First-principles data

| formula | symmetry | case | theory | cell volume per atom [Å³/atom] | experiment |
|---|---|---|---|---|---|
| Ruddlesden-Popper Zr₃Ba₄S₁₀ | I4/mmm | -1.5% axial strain in the [110] direction | r²SCAN | 26.4 | - |
| Na2La2AsCl5 | I4/mmm | - | PBEsol+D3(BJ) | 29.6 | - |
| tetragonal In₂CS | I-42d | - | MS2 | 20.6 | - |
| alpha-Sn₄Ir | - | - | BEEF-vdW | 24.5 | Sn4Ir (I41/acd): volume = 22.66 Å³/atom (diffraction) |